Calculated properties

* AlCuCl₄ (space group I-4): r²SCAN magnetic moment 0.00 μ_B/atom
* Co₄CsP₃ (space group P4mm): PBEsol volume 15.9 A^3/atom
* PaCuCl₆ (space group P1), without spin polarization: r²SCAN volume 29.2 A^3/atom
* HP3-SiS₂: HSE06 calculated smallest direct band-gap energy E_g,dir 4.41 eV, crystallographic density D_x 2.26 g/cm^3 [expt.: SiS2 (orthorhombic, Ibam): density = 2.02 g/cm³]
* Tl3SbS3 (space group R3m): r²SCAN magnetic moment 0.00 μ_B/atom
* BeBaCl₄ (space group C2/m): r²SCAN+rVV10 calculated electronic band gap 5.96 eV
* Cu₂CsSi (space group R-3m): r²SCAN e-ph-limited resistivity at 300 K, minimised over current direction 18.17 μΩ-cm, resistivity anisotropy ρ_max/ρ_min 12.96, Ziman resistivity ρ_e-ph at T = 77 K (r²SCAN) 5.30 μΩ-cm, temperature coefficient of the phonon-limited resistivity at 300 K in r2SCAN 0.35 % per K, τ_Drude (300 K, r2SCAN) 7.8 fs, plasma energy ħω_p (r2SCAN) 4.89 eV
* LaIBr₂ (space group Pmmn): r²SCAN+rVV10 crystallographic density D_x 4.76 g/cm^3, cohesive energy (E_coh) 4.24 eV per atom
* CsAsO₂ (space group Pbcm): HSE06 calculated smallest direct band-gap energy E_g,dir 5.11 eV
* InCaSrN (space group Pmmn): r²SCAN+rVV10 photon-energy span of the hyperbolic band 1.10 eV, chroma C* 4, CIE L* 70, a* 4, b* component in CIE L*a*b* color space -2, lowest principal plasma energy 0.51 eV
* Zn₂Lu (space group Imma): r²SCAN+rVV10, for the best-conducting or the mean polarisation energy of the first plasmon for the polarisation of highest conductivity or averaged over polarisations 14.30 eV
* Ba3Ir4 (space group Immm): r²SCAN magnetic moment 0.11 μ_B/atom
* RbBaLaTi3O9 (space group Cm), gap: HSE06, wavelength: 1550, thickness: 500: r²SCAN with independent particles and HSE06's gap spread in the absorption edge across light polarizations 0.37 eV, abs. coeff. (1550 nm) 0.00 per μm, high-frequency dielectric constant ε_∞ in the independent-particle approximation 4.94, V-number 22.3
* NbLaSr₂O₆ (space group P2₁): r²SCAN ΔE_f -3.30 eV per atom
* V₃LuSm₂O₁₂ (space group I4₁/a): r²SCAN ΔE_f -3.25 eV per atom
* trigonal Bi₂Cs₃Br₉: r²SCAN+rVV10 volume 37.8 A^3/atom [expt.: volume = 38.79 Å³/atom (diffraction)]
* Zn₂SeCl₂ (space group I-4m2): r²SCAN+D4 ΔE_f -1.17 eV per atom
* Zr2Al3 (space group Fdd2): r²SCAN r2SCAN electron-phonon resistivity at 300 K in the lowest-resistivity direction 24.23 μΩ-cm, maximum-to-minimum directional resistivity ratio from the r²SCAN functional 2.42, Ziman resistivity ρ_e-ph at T = 77 K (r²SCAN) 4.81 μΩ-cm, temperature coefficient of resistivity (TCR) due to electron-phonon scattering at 300 K 0.378 % per K, τ_Drude (300 K, r2SCAN) 13.5 fs, plasma energy ħω_p (r2SCAN) 3.18 eV
* KPS₂ (space group Pnma): HSE06+D3 calculated electronic band gap 0.44 eV
* Cu2BeSiSe4 (space group I-4): HSE06 magnetic moment 0.00 μ_B/atom
* NiTcH₂ (space group R-3m): r²SCAN ΔE_f 0.08 eV per atom
* TlIrCl6 (space group R-3m): rev-vdW-DF2 volume 29.8 A^3/atom
* Zr3Zn (space group Pm-3m): PBEsol electron-phonon-coupling-weighted log-average phonon energy 14.0 meV, intrinsic London penetration depth 62 nm, clean-limit coherence length 395 nm, relative width of the superconducting gap distribution on the Fermi surface 41 %, λ × mean-squared phonon energy 121 meV²
* Sm₂KSb₃Se₈ (space group Pnma): r²SCAN+rVV10 crystallographic density D_x 5.85 g/cm^3, energy above the convex hull of competing phases -10 meV atom⁻¹
* MoKAsO₆ (space group P312), gap: G0W0, wavelength: 589, thickness: 500: r²SCAN with independent particles and G0W0's gap spread in the absorption edge across light polarizations 0.36 eV, abs. coeff. (589 nm) 0.00 per μm, high-frequency dielectric constant ε_∞ in the independent-particle approximation 3.88, V-number 20.3
* AgCs₂SbI₆ (space group R-3): r²SCAN+rVV10 conduction-band effective mass 0.23 m0
* Bi₂AcNaTe (space group P4/nmm), wavelength: 633, thickness: 10: r²SCAN+rVV10, from the optical spectrum conduction-electron plasma energy 5.54 eV
* Na₃SeO₃F (space group R3m): r²SCAN, for one domain at 0 K unsigned longitudinal piezoelectric modulus d in the c direction 6.0 pC/N
* Li2Hg2GeTe5 (space group C2): DD-r²SCANH with spin-orbit coupling smallest vertical gap relative to the band gap E_g, both from DD-r2SCANH 0.00 eV
* OsRuSc₂ (space group Fm-3m): r²SCAN magnetic moment 0.00 μ_B/atom
* Al₄AuLaGe₂ (space group R-3m): r²SCAN volume 20.8 A^3/atom
* KSbCl₆ (space group C2/c): r²SCAN+rVV10 frequency of the highest optical mode at q = 0 neglecting LO–TO splitting 356 1/cm, position of the strongest Raman peak between 120 and 400 cm⁻¹ 323 1/cm, scattering efficiency S of the strongest band at Raman shifts from 120 to 400 cm⁻¹ 1461.3 10⁻⁹ per cm and steradian, total Raman scattering efficiency in the 120–400 cm⁻¹ range (excluding LO modes) 2082.2 10⁻⁹ per cm and steradian, area of the dominant Raman band in the 120–400 cm⁻¹ window normalised to the whole-spectrum area 64 %